Calculated properties

Formula & Symmetry & Theory & Calculated band gap [eV] & measured \\
\hline
Ag2InAlTe4 & I-4 & HSE & 1.5 & - \\
LiSrAlF$_{6}$ & P312, #149 & r2SCAN0 & 11.1 & LiSrAlF6 (P-31c): optical gap = 10.4 eV (optical absorption edge) \\
SrCu$_{2}$O$_{3}$ & Cmmm, #65 & HSE & 2.9 & - \\
Ni3InH & P63/mmc & r²SCAN & 0.0 & - \\
CsFe2F7 & Pmma & r2SCAN+U & 3.9 & - \\
LiScTiO$_{4}$ & Pmc2$_{1}$, #26 & r²SCAN & 3.4 & - \\
Mg$_{4}$Fe$_{3}$O$_{7}$ & R-3m, #166 & r2SCAN+rVV10 & 0.0 & - \\
ZnSc$_{2}$S$_{4}$ & Fd-3m, #227 & DD-r2SCANH with spin-orbit coupling & 1.8 & band gap = 2.1 eV (powder, 300 K, optical) \\